Simulation summary

With r²SCAN, we obtain for the yttrium platinum selenide Y4PtSe3 in Cmmm, orthorhombic an average volume per atom of 24.5 Å³ per atom.
Calculations on C27H18Br2 in C2, monoclinic with r2SCAN+rVV10 yield an average volume per atom of 11.4 Å³ per atom. When C27H18Br2 (C2) is measured, the volume is 11.90 Å³/atom (153 K, diffraction).